With MS2, we obtain for marcasite-type RuAs2 in #58 (+0.8% equibiaxial strain in (001)) an E_strained − E_unstrained of 2.805 meV atom⁻¹ and a ⟨σ_∥⟩ (tension positive) of 3.383 GPa.
Calculations on TiFe3O6 in R3 with DFT-PBE yield a lattice parameter a of 5.047 angstrom, a c of 14.01 angstrom, a volumetric mass density of 5.020 g/cc and a ⟨d_NN⟩ of 1.927 angstrom.
When Co (Fm-3m) is measured, the C12 is 160 GPa (298 K), the C44 is 92 GPa (298 K) and the Poisson's ratio is 0.337 (β (fcc), 298 K). When Co (P63/mmc) is measured, the longitudinal speed of sound is 5.73 km/s (298 K) and the transverse speed of sound is 3000 m/s. When Co (cubic close-packed (fcc), nanocrystalline, Fm-3m) is measured, the ordered moment is 1.8 μB (film, 21.6 nm, for Co, 300 K, SQUID magnetometry). Calculations on beta-Co with DFT-r2SCAN yield an elastic constant C12 of 174.9 GPa, an elastic constant C44 of 168.1 GPa, a maximum site-projected spin moment of 1.891 μ_B, a ν_VRH of 0.282, a longitudinal wave speed c_L in a polycrystal of 6.294 km s⁻¹ and a v_t (polycrystal) of 3.470 km s⁻¹.
With RPBE, we obtain for Ge2SiC in #25 ([010] axis strained uniaxially by -1%) a calculated band-gap energy of 0.00 eV.
Calculations on NiCd3 in Pm-3m (on the lattice of PdCd3) with DFT-PBEsol yield a net magnetization of 0.00 Bohr magnetons per atom.
With PET-OMat-S (machine-learned potential), we obtain for a sheet of ZrTiSe4 (+1.6% biaxial strain in its plane) (remark: without LO-TO splitting) a highest Γ-point phonon frequency of 264 cm⁻¹.
Calculations on GeTi2O6 in #21 with DFT-PBEsol (remark: doubtful) yield an orientationally averaged effective hole mass (harmonic average) of 2.199 mₑ.
When Mg0.25Zn0.75O (alloy, wurtzite, P63mc) is measured, the band gap is 3.8 eV (film, 300 K, optical absorption). With PBE0@PBE, we obtain for ordered Mg0.25Zn0.75O in #156 (-3% strain along [0001], no Poisson relaxation) a calculated direct gap E_g,dir of 3.848 eV.
Calculations on RbGeBrI2 in #8 ([001] axis strained uniaxially by +3.6%) with PET-OMat-S (machine-learned potential) yield a mean atomic volume of 45.4 Å3/atom.
Calculations on ZrMoN2 in #166 (at p = 10 GPa) with DFT-PBEsol yield a near-Fermi-level density of states (DOS, window half-width ≈ 0.2 eV) of 0.505 states/eV per atom and a mean Fermi velocity ⟨v_F⟩ of 5.127 10⁵ m/s.
With DFT-PBE, we obtain for La2FeAlO6 in #148 (-0.75% equibiaxial strain in (0001)) (remark: not the ground state) a mean atomic volume of 11.7 Å3/atom.
With DFT-PBEsol, we obtain for ZrN in P63/mmc (-0.8% biaxial strain in the (0001) plane) (remark: doubtful) a mean Fermi velocity ⟨v_F⟩ of 4.829 10⁵ m/s.
When LaNbO4 (C2/c) is measured, the optical gap is 4.35 eV (from a fit that allows for excitons, at an unstated temperature, by diffuse reflectance, on a powder). Calculations on LaNbO4 in #4 with HSE03 yield a calculated band-gap energy of 4.56 eV.
Calculations on NbMo in #166 with DFT-PBEsol yield an E_f of 0.27 eV atom⁻¹.
Calculations on RuNiGe2 in #4 with DFT-PBE (remark: doubtful) yield a near-Fermi-level density of states (DOS, window half-width ≈ 0.2 eV) of 0.207 states/eV per atom.
Calculations on MoSSe in P-6m2 (-2.4% biaxial strain in the (0001) plane) with PBE+D3(BJ) (remark: doubtful) yield an orientationally averaged electronic relative permittivity ε_r,∞ of 13.84.
In the lab, CrAsO4 (phase not stated) shows a formation enthalpy of -1062.1 kJ/mol (298.15 K). Calculations on CrAsO4 in #63 with SCAN (remark: not the ground state; doubtful: it includes the strain energy of another functional's geometry) yield an E_f of -1.87 eV atom⁻¹.
With MS2, we obtain for InGaAlP3 in #156 (same cell size and shape as InGaAlAs3) a calculated band-gap energy of 1.10 eV.
With DFT-r2SCAN, we obtain for a two-dimensional structure of MoSe2 (biaxially strained in plane by +1%) (remark: without LO-TO splitting) a highest Γ-point phonon frequency of 350 cm⁻¹.
With DFT-PBEsol, we obtain for WMo3Ir2Pt2 in #25 an E_f of -0.35 eV atom⁻¹.
With MACE-MPA-0 (machine-learned potential), we obtain for ilmenite-type NaNbO3 an energy per atom referenced to the Cmcm structure of -19.72 meV atom⁻¹.
In experiments on WSe2 (P63/mmc), the band gap is 1.32 eV (layered bulk crystal, scanning tunnelling spectroscopy). With r²SCAN+rVV10, we obtain for 2H-WSe2 in #194 a calculated band-gap energy of 1.12 eV.
With MACE-MPA-0 (machine-learned potential), we obtain for Zn3HgSeSTe2 in #156 an E_f of -0.45 eV atom⁻¹.
Calculations on a two-dimensional structure of PbIn2Te4 with DFT-r2SCAN yield an E_f of -0.39 eV atom⁻¹.
With revPBE, we obtain for VHfCN in #123 a near-Fermi-level density of states (DOS, window half-width ≈ 0.2 eV) of 0.624 states/eV per atom, a mean Fermi velocity ⟨v_F⟩ of 4.347 10⁵ m/s and a spin polarisation of the electronic states near the Fermi level of 10.33 %.
Experimentally, unstrained Nb6C5 (phase not stated) has a band gap of 0 eV (a metal, no gap). With DFT-PBEsol, we obtain for monoclinic Nb6C5 ([100] axis strained uniaxially by -2.4%) a calculated band-gap energy of 0.00 eV.
Calculations on SiGe7 in Pmm2 (+1% biaxial strain in the (001) plane) with DFT (LDA) yield an E_strained − E_unstrained of 2.256 meV atom⁻¹ and a ⟨σ_∥⟩ (tension positive) of 1.672 GPa.
With DFT-r2SCAN, we obtain for MgZnSe2 in Cm a calculated direct gap E_g,dir of 2.469 eV.
With DFT-PBE, we obtain for CoNiAl2 in Cmcm a near-Fermi-level density of states (DOS, window half-width ≈ 0.2 eV) of 0.670 states/eV per atom, a spin polarisation of the electronic states near the Fermi level of -11.95 % and a maximum site-projected spin moment of 0.319 μ_B.
Calculations on Ba2ZrTiO6 in #123 (initialized in orthorhombic Pmm2) with PBEsol+U (remark: doubtful: it includes the strain energy of another functional's geometry) yield an energy per atom referenced to the P4/mmm structure of -0.02 meV atom⁻¹.
Calculations on TiNb2TaC4 in P2/m (+1.6% biaxial strain in the (010) plane) with optB86b-vdW yield a near-Fermi-level density of states (DOS, window half-width ≈ 0.2 eV) of 0.352 states/eV per atom.
Calculations on ordered Ge0.375Si0.625 in #156 (under +1.8% shear between [1-100] and [11-20]) with DFT (LDA) (remark: doubtful: the gap is so narrow that the bands may be crossed or inverted) yield a calculated band-gap energy of 0.10 eV.